DFT results

Crystal; Symmetry; Case; measured; Theory; Result
γ-tellurium(IV) oxide; -; -2.4% [100] uniaxial strain; "unstrained TeO2 (alpha, tetragonal paratellurite, P41212): electronic permittivity = 5.38 (single crystal, along c, 300 K, FT-IR reflectance); unstrained TeO2 (phase not stated): refractive index = 2.26 (at 633 nm, circularly polarised light)"; r²SCAN; "lowest optical phonon at the zone centre (negative if imaginary) 57.85 cm⁻¹; mean electronic relative permittivity 4.663; long-wavelength refractive index (mean over directions) 2.159"
monoclinic C1 N3 Ta4; P2/m; -; -; MACE-MPA-0 (machine-learned potential); lowest optical phonon at the zone centre (negative if imaginary) 102.7 cm⁻¹
orthorhombic Ca1 Ge4 Ir4 Sr1; Cmmm; -; -; PBEsol; lowest optical phonon at the zone centre (negative if imaginary) 76.09 cm⁻¹
tetragonal Cd1 La1 Mg4; P4/mmm; -; -; PBEsol; lowest optical phonon at the zone centre (negative if imaginary) 64.50 cm⁻¹
tetragonal As1 Ga2 In2 Sb3; P-4m2; -; -; HSEsol; lowest optical phonon at the zone centre (negative if imaginary) 45.62 cm⁻¹
MgLa2SnO6; R-3; -; -; r2SCAN+D3(BJ); "lowest optical phonon at the zone centre (negative if imaginary) -29.20 cm⁻¹; mean electronic relative permittivity 4.284; long-wavelength refractive index (mean over directions) 2.070; birefringence (extraordinary less ordinary index) -0.075"
tetragonal Ge1 S4 Sn1; P-42c; -; -; PET-OMat-S (machine-learned potential); lowest optical phonon at the zone centre (negative if imaginary) 61.81 cm⁻¹
LiNbO3-type magnesium metasilicate; -; pressurized to 3 GPa; MgSiO3 (enstatite, Pbca) at ambient pressure: thermal conductivity = 4.47 W/(m K) (293 K), thermal conductivity = 4.34 W/(m K) (293 K); PBEsol; "lowest optical phonon at the zone centre (negative if imaginary) 273.4 cm⁻¹; mean lattice thermal conductivity at 300 K 22.13 W/(m K); lattice thermal conductivity across the c axis at 300 K 22.47 W/(m K); lattice thermal conductivity along the c axis at 300 K 21.45 W/(m K); mean lattice thermal conductivity at 300 K with a single isotope of each element 22.51 W/(m K)"
rhombohedral B2 Ge1 O6 Zn1; R-3; -; -; MACE-MPA-0 (machine-learned potential); lowest optical phonon at the zone centre (negative if imaginary) 157.0 cm⁻¹
monoclinic Ba1 Hf3 Se8 Sr1; Cm; at the lattice parameters of BaSrHf₃S₈; -; r²SCAN; lowest optical phonon at the zone centre (negative if imaginary) 47.00 cm⁻¹
cubic C4 Cr1 Nb3; Pm-3m; biaxially strained by +1% in the (001) plane; -; HSE06; lowest optical phonon at the zone centre (negative if imaginary) 197.0 cm⁻¹
rhombohedral As1 Cd1 Se1 Y1; R3m; -; -; r²SCAN; lowest optical phonon at the zone centre (negative if imaginary) 30.50 cm⁻¹
orthorhombic Cu2 S3 Si1; Cmc2₁; +2% strain along [100], no Poisson relaxation; -; r²SCAN; "lowest optical phonon at the zone centre (negative if imaginary) 66.91 cm⁻¹; mean electronic relative permittivity 7.762; long-wavelength refractive index (mean over directions) 2.786"
tetragonal Ba1 In1 N1; P4/nmm; -; -; PET-MAD-S 1.6 (machine-learned potential); lowest optical phonon at the zone centre (negative if imaginary) 56.08 cm⁻¹
wurtz-kesterite Ag₂ZnSiS₄; -; -3% strain along [001], no Poisson relaxation; -; r²SCAN; lowest optical phonon at the zone centre (negative if imaginary) 31.66 cm⁻¹
cubic Co2 In1 Ti1; Fm-3m; -; -; LDA; lowest optical phonon at the zone centre (negative if imaginary) 200.1 cm⁻¹
monoclinic Br1 Ca4 Cl1 H6; C2/m; biaxially strained by -0.75% in the (010) plane; -; r2SCAN+D3(BJ); "lowest optical phonon at the zone centre (negative if imaginary) 103.7 cm⁻¹; mean electronic relative permittivity 4.355; long-wavelength refractive index (mean over directions) 2.087"
tetragonal Al3 Ga1 P2 Sb2; P-4m2; +1% [001] uniaxial strain; -; PBEsol; lowest optical phonon at the zone centre (negative if imaginary) 50.06 cm⁻¹
trigonal Al2 Ga3 In1 P6; P3m1; -; -; r²SCAN; "lowest optical phonon at the zone centre (negative if imaginary) 46.41 cm⁻¹; mean lattice thermal conductivity at 300 K 37.21 W/(m K); lattice thermal conductivity across the c axis at 300 K 45.52 W/(m K); mean lattice thermal conductivity at 300 K with a single isotope of each element 37.99 W/(m K)"
hexagonal Co1 Ge1 W1; P6₃mc; -; -; PBEsol; lowest optical phonon at the zone centre (negative if imaginary) 118.5 cm⁻¹
hexagonal B1 Ge1 Mo2; P6₃/mmc; -; -; PET-OMat-S (machine-learned potential); lowest optical phonon at the zone centre (negative if imaginary) 93.85 cm⁻¹
cubic Bi1 Co1 Zr1; F-43m; +2% [110] uniaxial strain; unstrained Bi1 Co1 Zr1 (F-43m): thermal conductivity = 9 W/(m K) (polycrystal, 295 K, less the electrons' part); PBEsol; "lowest optical phonon at the zone centre (negative if imaginary) 172.9 cm⁻¹; mean lattice thermal conductivity at 300 K 16.26 W/(m K); mean lattice thermal conductivity at 300 K with a single isotope of each element 16.56 W/(m K)"
2H delafossite copper aluminum dioxide; -; pressurized to 4 GPa; CuAlO2 (delafossite, R-3m) at ambient pressure: thermal conductivity = 3.5 W/(m K) (298 K), thermal conductivity = 3.5 W/(m K) (298 K, bulk material); PBEsol; "lowest optical phonon at the zone centre (negative if imaginary) 70.49 cm⁻¹; mean lattice thermal conductivity at 300 K 71.05 W/(m K); lattice thermal conductivity across the c axis at 300 K 65.19 W/(m K); lattice thermal conductivity along the c axis at 300 K 82.76 W/(m K); mean lattice thermal conductivity at 300 K with a single isotope of each element 72.11 W/(m K)"
tetragonal Ag1 Mg1 Rb1 Te2; I-4m2; -1% [001] uniaxial strain; -; r²SCAN; "lowest optical phonon at the zone centre (negative if imaginary) 44.84 cm⁻¹; mean electronic relative permittivity 5.419; long-wavelength refractive index (mean over directions) 2.328"